Computed values

Fe₆PtPdNi₂ (space group P4mm) (-3% equibiaxial strain in (001)) was studied in MACE-MPA-0 (machine-learned potential), where its average volume per atom equals 13 Å3/atom.
Within rev-vdW-DF2, GeBi₂Te₄ (space group R3̄m) (40% unlike-species pairs, R3̄m ordering) is found to have an average volume per atom of 33 Å3/atom. Measurements on GeBi2Te4 (R-3m) find a volume of 29.61 Å³/atom (diffraction).
C₁₂H₄I₄Se₂S₄ (space group P1̄) was studied in r2SCAN+rVV10, where its average volume per atom equals 18 Å3/atom.
Hg6Cu (space group R-3m) was studied in r2SCAN+SOC, where its average volume per atom equals 23 Å3/atom.
Within HSE06, Hf₃ZrNi₄Ga₂Sb₂ (space group C2) (uniaxial strain ∥ [001]: -2.4%) is found to have an average volume per atom of 17 Å3/atom.
Within rev-vdW-DF2, NbSnPtSe6 (space group R3) (at 1 GPa) is found to have an average volume per atom of 23 Å3/atom.
Within PET-OMat-S (machine-learned potential), KLaHf₂O₆ (space group Amm2) (under 5 GPa pressure) is found to have an average volume per atom of 14 Å3/atom.
MgIn₂O₄ (space group Cmce) was studied in PBEsol, where its average volume per atom equals 12 Å3/atom.
NaLi3O4 (space group P-1) (P-1 order with 56% unlike pairs) was studied in r2SCAN (remark: doubtful: the cells may differ in a second way, such as a distortion that only some of them made, so their differences needn't come from the stated change), where its average volume per atom equals 10 Å3/atom.
In₄GaP₃As₂ (space group Imm2) (-1% equibiaxial strain in (001)) was studied in r2SCAN, where its average volume per atom equals 25 Å3/atom.
Within HSE06, Li₂Al₂SeS₃ (space group Amm2) (50% unlike-species pairs, P1 ordering) is found to have an average volume per atom of 21 Å3/atom.
VAl₂Mo₂C₅ (space group R3m) was studied in r2SCAN, where its average volume per atom equals 10 Å3/atom.
WNb₃S₇Te (space group Pm) (+2.4% equibiaxial strain in (001)) was studied in rev-vdW-DF2, where its average volume per atom equals 21 Å3/atom.
Ta₅C₃P₂ (space group R3̄m) (uniaxial strain ∥ [0001]: +1.5%) was studied in PET-OMat-S (machine-learned potential), where its average volume per atom equals 13 Å3/atom.
Within PBEsol, MgZn₃Se₃Te (space group Amm2) is found to have an average volume per atom of 25 Å3/atom.
Ag₂SiSeTe₂ (space group Cmc2₁) (+1.6% equibiaxial strain in (100)) was studied in r2SCAN, where its average volume per atom equals 29 Å3/atom.
Co₂Fe₅Ni₅ (space group C2/m) was studied in SevenNet-0 (machine-learned potential), where its average volume per atom equals 11 Å3/atom.
Within HSE06, Al5Ga3N8 (space group C222) (-1.5% uniaxial strain along [100]) is found to have an average volume per atom of 9 Å3/atom.
Pb2MnWO6 (space group P21/c) was studied in HSE06 (remark: not the ground state), where its average volume per atom equals 13 Å3/atom.
CdZn₄S₂Se₃ (space group R3m) (-1.2% equibiaxial strain in (0001)) was studied in Stillinger-Weber (force field), where its average volume per atom equals 22 Å3/atom.
HfTaSnTe₆ (space group P3m1) (uniaxial strain ∥ [11̄00]: -1.5%) was studied in r2SCAN+D3(BJ), where its average volume per atom equals 30 Å3/atom.
Ba3AlO4F (space group I4/mcm) was studied in PBEsol, where its average volume per atom equals 16 Å3/atom.
Within PBEsol, D022 ZrAl3 (space group I4/mmm) is found to have an average volume per atom of 17 Å3/atom.
Within vdW-DF-C09, GeBr₂ (space group P3̄m1) is found to have an average volume per atom of 28 Å3/atom. In the lab, GeBr2 (P21/c) shows a volume of 30.49 Å³/atom (diffraction).
Mg₂NaAlTe₄ (space group I4̄2m) was studied in PBEsol, where its average volume per atom equals 33 Å3/atom.
Within PET-MAD-S 1.6 (machine-learned potential), SnGeSb (space group P3̄m1) is found to have an average volume per atom of 35 Å3/atom.
VMn₂GaO₆ (space group R3) (+1.6% equibiaxial strain in (0001)) was studied in MACE-MPA-0 (machine-learned potential), where its average volume per atom equals 11 Å3/atom.
Hf₃Nb₄N₇ (space group C2/m) was studied in PBEsol, where its average volume per atom equals 11 Å3/atom.
ZrTaSTe₃ (space group P3m1) was studied in HSE06+D3(BJ), where its average volume per atom equals 24 Å3/atom.
Within HSE06, Na₂MoOCl₅ (space group I4mm) is found to have an average volume per atom of 29 Å3/atom.
Within PET-OMat-S (machine-learned potential), M-GdNbO₄ (uniaxial strain ∥ [010]: +1%) is found to have an average volume per atom of 13 Å3/atom.
Within SevenNet-l3i5 (machine-learned potential), Au3VS3Te (space group R3m) is found to have an average volume per atom of 29 Å3/atom.